* NbCoSn (F-43m), at 300 K: r²SCAN κL 23 W/m·K, kL (no isotope scattering) 23 W/m·K, lattice thermal conductivity at a crystallite size of 100 nm 14 W/m·K, phonon thermal diffusivity Dph 10 mm²/s, heat capacity at constant volume (Cv) 2.20 MJ/(m³ K), heat-capacity-weighted relative anharmonic linewidth (% of phonon frequency) 0.57 [experiment: thermal conductivity = 9.8 W/(m K) (polycrystal, 323 K, less the electrons' part, laser flash)]
* NaNd2OsO6 (P21/c), at 600 K: r²SCAN lattice thermal conductivity κL in the a direction 1.7 W/m·K, b-direction phonon thermal conductivity kph 1.9 W/m·K, κL along c 1.5 W/m·K
* CaGa2As2 (R-3m), 300 K: r²SCAN κL 8.1 W/m·K, kL (no isotope scattering) 8.1 W/m·K, lattice thermal conductivity at a crystallite size of 100 nm 5.5 W/m·K, phonon thermal diffusivity Dph 4.7 mm²/s, heat capacity at constant volume (Cv) 1.71 MJ/(m³ K), heat-capacity-weighted relative anharmonic linewidth (% of phonon frequency) 1.0
* thorium tritelluride (ThTe3) (P21/m), 300 K: r2SCAN+rVV10 κL 1.9 W/m·K, kL (no isotope scattering) 1.9 W/m·K, lattice thermal conductivity at a crystallite size of 100 nm 1.3 W/m·K, phonon thermal diffusivity Dph 1.7 mm²/s, heat capacity at constant volume (Cv) 1.13 MJ/(m³ K), heat-capacity-weighted relative anharmonic linewidth (% of phonon frequency) 1.7